How well do first-principles methods describe NaYb(CO3)F2 (Pnma)?

Volume. Calculations give 12.21 Å³/atom with DFT-r2SCAN. In the lab it is 12.27 Å³/atom (298 K, diffraction).